Computed values

When LuTaSe4 in P2/c (at 2 GPa) is calculated with HSE06, the calculated band gap is 1.11 eV.

We ran PBEsol on NaAu3ZrTe4 in P-42m (-3.6% biaxial strain in the (100) plane, other dimensions held) and found that its calculated band gap is 0.81 eV.

We ran r²SCAN on Ta5W4Al in P4/mmm and found that its calculated band gap is 0.00 eV.

We ran HSE06 on Ga5P3As2 in C2 (+3.38% shear strain between [010] and [001]) and found that its calculated band gap is 1.82 eV. Measurements on unstrained GaAs0.4P0.6 (alloy, F-43m) find a band gap of 2.1 eV (300 K).

When PbCdSe2 in P6_3mc (-3% uniaxial strain along [11-20]) is calculated with r²SCAN, the calculated band gap is 1.31 eV.

When monoclinic HfO2 (-2.25% biaxial strain in the (001) plane, other dimensions held) is calculated with PBEsol, the calculated band gap is 4.01 eV. In experiments on unstrained HfO2 (monoclinic, P21/c), the band gap is 5.31 eV (powder, 300 K, diffuse reflectance).

We ran PBEsol+D3(BJ) on Ga2B2As3Sb in P3m1 (+2% biaxial strain in the (10-10) plane) and found that its calculated band gap is 0.00 eV.

When magnetite (Fe3O4) in Fd-3m (+4.5% shear strain between [110] and [001]) is calculated with PBEsol, the calculated band gap is 0.00 eV.